We ran r2SCAN+SOC on rhombohedral ZrWSiN (R3m) (at 15 GPa) and found that its theoretical band gap is 0.00 eV.
When a sheet of Sn2GeSe6 is calculated with HSE06, the theoretical smallest direct gap is 1.501 eV.
When orthorhombic Al3B5C (Amm2) is calculated with RPBE, the density of states within about 0.2 eV of the Fermi level is 0.171 states/eV per atom.
When rhombohedral GaAl3PAs3 (R3m) (+2% biaxial strain in the (0001) plane, other dimensions held) is calculated with PET-MAD-S 1.6 (machine-learned potential), the energy relative to the unstrained cell is 9.408 meV/atom and the mean in-plane stress, positive in tension is 3.233 GPa.
We ran rev-vdW-DF2 on rhombohedral Pt3NiS4 (R3m) and found that its formation energy is -0.33 eV per atom.
We ran PBEsol on cubic SrTiO3 (-2.4% uniaxial strain along [111]) and found that its energy relative to the unstrained cell is 6.447 meV/atom and its uniaxial stress, positive in tension is -7.085 GPa.
When orthorhombic ordered W0.5Mo0.5N (Imm2) is calculated with LAK (remark: doubtful: it includes the strain energy of another functional's geometry), the energy relative to the P-6m2 order with 25% unlike pairs is 13.92 meV/atom.
We ran PBE on rhombohedral Na2Sb2O3S3 (R3) and found that its volume is 19.3 Å³ per atom.
In experiments on Ag (Fm-3m), the volume is 17.05 Å³/atom (293 K, diffraction). When body-centered cubic Ag is calculated with PBEsol, the volume is 16.7 Å³ per atom.
We ran PBEsol on orthorhombic TiVSiGe (Pmm2) and found that its volume is 14.3 Å³ per atom.
When monoclinic Sr2PtTeO6 (C2/m) is calculated with r2SCAN, the theoretical band gap is 2.36 eV.
Measurements on CdTe (P63mc) find a band gap of 1.47 eV (film, UV-Vis absorption). When wurtzite CdTe (P6_3mc) is calculated with PBE+D3(BJ), the theoretical band gap is 0.79 eV.
When tetragonal LuTaO4 (P-4m2) is calculated with PBEsol, the theoretical smallest direct gap is 2.662 eV.
We ran r2SCAN on orthorhombic CdPbAs2 (Aem2) and found that its density is 6.468 g/cm³, its mean distance to the nearest neighbour is 2.659 Å, its lattice constant a is 8.797 Å, its lattice constant b is 8.829 Å, its lattice constant c is 12.41 Å and its mean distance from the Pb site to its 4 nearest neighbours is 2.734 Å.
Measurements on unstrained AlH3 (R-3c) find an optical gap of 3.72 eV (powder, UV-vis diffuse reflectance absorption edge). We ran HSEsol on α-alane (AlH3) (-2.4% biaxial strain in the (0001) plane, other dimensions held) and found that its theoretical band gap is 3.38 eV.
Experiment gives CoFe (Pm-3m) a volume of 11.66 Å³/atom (diffraction). When CoFe (R-3m) is calculated with PW91, the volume is 11.4 Å³ per atom.